Simulation summary

Mg₂Zr₃H₁₀ (R-3m) was studied in PBEsol, where its G equals 41 GPa and its modulus of elasticity in tension equals 108 GPa.
GeS (R-3m) (wavelength: 670, thickness: 2500, diameter: 30, bias: 5, gap: HSE06, bands: semilocal, shift: 0.5) was studied in HSE06, with r2SCAN's spin-orbit correction and a shift set by hand (remark: with an input set by hand), where its calculated band gap energy Eg of the photodiode material equals 0.91 eV.
A (211) slab of Ta₂Nb₄PtAl (Pmmm) was studied in r2SCAN, where its work function equals 4.01 eV.
In experiments on Ca3Cu2Zn2P4 (P-3m1), the volume is 18.71 Å³/atom (diffraction). Ca₃Cu₂Zn₂P₄ (P-3m1) was studied in r2SCAN, where its cell volume per atom equals 18.6 A^3/atom.
Within r2SCAN, Cu3NiPd2O6 (Pmna) is found to have a G of 43 GPa and a modulus of elasticity in tension of 120 GPa.
Within r2SCAN+U, Ba12Ni11O33 (R32) is found to have a G of 45 GPa and a modulus of elasticity in tension of 117 GPa.
Within linear response in r2SCAN, ScC (Pnma) is found to have an electron-phonon coupling parameter λel-ph of 0.43.
NaAuO₂ (C2/m) (temperature: 300) was studied in Boltzmann equation in PET-MAD, on a structure that the potential relaxed and DFT didn't, where its ratio of coherences' conductivity κC to total lattice thermal conductivity at 300 K (Boltzmann equation, machine-learned force field) equals 1.14 %, its four-phonon scattering fraction for heat-carrying phonons at 300 K (BTE, MLIP) equals 11.6 %, its phonon MFP at 50% of cumulative κL at 300 K from the Boltzmann transport equation with an MLIP equals 35.8 nm, its aa component of the lattice thermal conductivity tensor at 300 K (phonon Boltzmann equation, ML interatomic potential) equals 3.28 W/(m K), its BTE-calculated LTC along the b axis at 300 K using a machine-learning force field (MLFF) equals 39.65 W/(m K) and its MLIP-based BTE lattice thermal conductivity along c at 300 K equals 5.30 W/(m K).
Hg₂ZnTe₃ (I-4m2) (gap: HSE06, wavelength: 193, period: 100, width: 30, height: 150) was studied in Meep, on r2SCAN with the gap of HSE06, where its extinction ratio of the wire grid at 193 nm equals 24.2 dB and its TM transmittance of the wire-grid polarizer at 193 nm equals 29 %.
Cs2Ag3GaTe4 (Ibam) was studied in r2SCAN+rVV10, where its E_form equals -0.65 eV/atom.
Ni₃CoO₄ (Pm-3m) was studied in r2SCAN+U, where its density ρ equals 6.68 g/cc and its decomposition energy (negative if stable) equals 7 meV per atom.
Within G₀W₀@r2SCAN, Sc₃CCl₃ (I4₁32) (start: r²SCAN) is found to have a G0W0 quasiparticle lifetime of electrons 2 eV above the Fermi level of 2.9 fs, an electron inelastic mean free path λ at 2 eV in the G0W0 approximation of 0.3 nm and an electron inelastic mean free path λ at 5 eV in the G0W0 approximation of 0.2 nm.
Within strained cells' levels (r2SCAN, without spin-orbit coupling), GaSnSbO₆ (P4₂nm) (temperature: 300, bands: hse06, carriers: electrons, doping: 19) is found to have an electron deformation potential of 10.3 eV.
Within r2SCAN+rVV10, Si8BC8P (P3m1) is found to have an E_form of -0.31 eV/atom.
Within r2SCAN, TiReC2 (P63/mmc) is found to have a density ρ of 10.78 g/cc, a decomposition energy (negative if stable) of 203 meV per atom, a cohesive energy Ec of 7.18 eV/atom and an electronic DOS g(EF) of 0.60 per eV per atom.
Mg₆Sn₂Sb (P-3m1) was studied in r2SCAN, where its magnetization M equals 0.00 Bohr magnetons per atom.
Within rev-vdW-DF2, TlF-I (P4/nmm) is found to have an E_exf per unit area of 13.8 meV Å⁻².
Within r2SCAN+rVV10, CsBaP (Pbcn) is found to have a density ρ of 4.40 g/cc, a decomposition energy (negative if stable) of 34 meV per atom and a cohesive energy Ec of 3.07 eV/atom.
Within r2SCAN+U, NaYVWO6 (P21) is found to have a largest site-resolved magnetic moment of 2.03 Bohr magnetons, a magnetisation μ0M of 0.00 T and an energetic preference for ferromagnetism over the lowest-lying alternative ordering of -16 meV per magnetic atom.
Within strained cells' stresses (r2SCAN+rVV10), GaGe2AsTe6 (R3) (temperature: 600, bands: hse06, carriers: holes, doping: 19) is found to have a longitudinal elastic constant cl (input to AMSET) of 50 GPa.
Pb₃SbTe₂ (I4/mmm) was studied in r2SCAN+rVV10, where its E_form equals -0.28 eV/atom.
Within HSE06, CaZn₂As₂ (P-3m1) is found to have a calculated energy gap of 1.28 eV.
Within r2SCAN, SmNiB₄ (I4/mmm) is found to have a ρ(300 K) for 8 nm × 8 nm wire from r2SCAN of 54.1 uOhm cm.
Within r2SCAN, MgZr(BO3)2 (R-3) is found to have a cell volume per atom of 9.9 A^3/atom.
Hg₅Zn₇S₁₂ (P2₁) was studied in r2SCANh, of the electrons alone, at long wavelengths, where its birefringence magnitude equals 0.040 and its RI equals 2.469.
ordered Ge₀.₇₅Si₀.₂₅O₂ (Cmmm) (temperature: 300) was studied in HSE06, where its HSE06 κph(300 K) along the crystallographic c axis from the Peierls–Boltzmann equation equals 48.08 W/(m K).
A (100) slab of NaSr₂SbO (P4/mmm) was studied in r2SCAN+rVV10 (remark: may be polar), where its surface energy per unit area equals 0.93 J/m^2.
Within AMSET without the carriers' screening of phonons (r2SCAN's bands fitted to HSE06's, with spin-orbit coupling), Cu₃AgSnP₁₀ (R3m) (temperature: 600, bands: hse06, carriers: electrons, doping: 19) is found to have a thermoelectric power from AMSET for 10¹⁹ electrons/cm³ at 600 K of -273 μV K⁻¹, a peak n-type thermoelectric power factor S²σ at 600 K from AMSET of 45.0 μW/(cm K²), an AMSET-calculated best-axis power factor (PF) at 600 K, maximized over electron concentration of 61.4 μW/(cm K²), a thermoelectric power factor (PF) anisotropy ratio, best/worst axis, with electron doping optimised for the best axis (AMSET, T = 600 K) of 4.3 and a maximum figure of merit zT under electron doping at 600 K using an assumed lattice thermal conductivity of 0.87.
Within r2SCAN+rVV10, a (0001) slab of La₄Ru₂Cl (R-3m) is found to have a surface energy per unit area of 0.40 J/m^2.
Within r2SCAN, NbW₂GeSi₅ (I4mm) is found to have a G of 175 GPa and a modulus of elasticity in tension of 411 GPa.
BeAl₂Ta₂O₉ (R-3c) was studied in r2SCAN, where its cell volume per atom equals 9.6 A^3/atom.
PdPt₂P₆ (Pnnm) was studied in r2SCAN+rVV10, where its E_form equals -0.64 eV/atom.